Simulation summary

When NaCsSe (space group F-43m) is calculated with DFT-PBE, the electron effective mass is 0.30 m_e. When a 2D sheet of germanium selenide (GeSe) (biaxial in-plane strain ε = +1.5%) is calculated with DFT-PBEsol, the ionization potential (IP) is 4.54 eV. When HgCdMg2Te4 (space group Cm) (+1% biaxial strain parallel to (010)) is calculated with DFT-PBE, the longest Hg bond length in the first coordination shell is 2.900 angstrom and the strain along the (010) plane normal is -0.841 %. When In (space group Fm-3m) is calculated with SevenNet-l3i5 (machine-learned potential), the elastic modulus C11 is 29.82 GPa, the elastic modulus C12 is 32.79 GPa and the elastic modulus C44 is -0.84 GPa. When a 2D sheet of ordered MoS1.5Se0.5 (biaxial in-plane strain ε = +1%) is calculated with DFT-PBE, the calculated VBM–CBM gap is 1.39 eV. When Li2TiSiO5 (space group P4/nmm) (-0.75% biaxial strain in the (001) plane) is calculated with DFT-PBE, the electron effective mass is 2.18 m_e. When Bi2LiKO6 (space group R3m) is calculated with LAK, the electronic density of states near the Fermi level (within about 0.2 eV) is 1.055 states/eV per atom. When InF3 (space group R-3c) (at 12 GPa) is calculated with DFT (r2SCAN), the atomic volume is 12.0 Å3/atom. Measurements on InF3 (R-3c) at ambient pressure find a volume of 15.19 Å³/atom (diffraction). When HfSeTe (space group P3m1) (pressure: 2 GPa) is calculated with PBE+D3(BJ), the atomic volume is 25.1 Å3/atom. When Ni2H (space group R-3m) (uniaxial [0001] strain of +1%) is calculated with LAK (remark: doubtful), the atomic volume is 8.2 Å3/atom. We ran WC on L12 CuAu3 (uniaxial [001] strain of +1%) and found that its average electron speed at the Fermi level is 8.248 10⁵ m/s. When zirconium dioxide (ZrO2) (space group Pca21) (+2% biaxial strain parallel to (100)) is calculated with DFT-PBE, the minimum optical phonon frequency ω_min at the Γ point (imaginary modes negative) is 110.6 cm-1, the mean high-frequency relative permittivity is 5.494 and the static refractive index n(0) averaged over directions is 2.344. In the lab, unstrained ZrO2 (phase not stated) shows an electronic permittivity of 4.8 (from refractive index squared) and a refractive index of 2.2 (average index).